Computed values

tungsten tetrachloride [C2/m] | DFT-PBEsol | ΔEf: -0.94 eV per atom [experimental value: formation enthalpy = -448 kJ/mol, or -0.929 eV/atom (298 K)]
cubic Laves phase lanthanum dialuminide [Fd3̄m] | DFT-PBEsol | compression modulus: 72 GPa [experimental value: bulk modulus = 69 GPa]
theta-Fe₄Al₁₃ [C2/m] | r2SCANh | cell volume per atom: 14.3 Å³/atom
Lu₅Sn₃ [P6₃/mcm] | rVV10 | lattice constant a: 8.788 angstrom | lattice parameter c: 6.381 angstrom
franklinite (zinc ferrite) | r2SCAN+rVV10 | spin contribution to the Fe magnetic moment: 3.89 μB | spin contribution to the O magnetic moment: 0.10 μB [experimental value: ordered moment = 4 μB (for Fe, 4.2 K)]
RbAg₂SbS₄ [P3₂21] | r2SCAN+D3 | ΔEf: -0.49 eV per atom
potassium tetraborate [P1̄] | MACE-MPA-0 (a learned potential that was trained on PBE), at its own relaxed structure and not DFT's | cell volume per atom: 12.6 Å³/atom [experimental value: volume = 11.92 Å³/atom (diffraction)]
chalcopyrite-type zinc tin phosphide | HSE06+D3 | lattice constant a: 5.595 angstrom | lattice parameter c: 11.200 angstrom [experimental value: a = 5.651 Å]
rhombohedral TiF3 [R-3c] | RPBE | net spin moment: 0.25 μB per atom
rock-salt magnesium sulfide | DFT-r2SCAN | cell volume per atom: 17.6 Å³/atom [experimental value: volume = 17.61 Å³/atom (diffraction)]
aluminum oxyhydroxide [Pmn2₁] | r2SCAN+D3 | ΔEf: -2.51 eV per atom [experimental value: AlO(OH) (boehmite, Cmcm): formation enthalpy = -983.57 kJ/mol (298 K)]
Nd2Te3 [Pnma] | vdW-DF3-opt2 | cell volume per atom: 32.0 Å³/atom [experimental value: volume = 31.72 Å³/atom (153 K, diffraction)]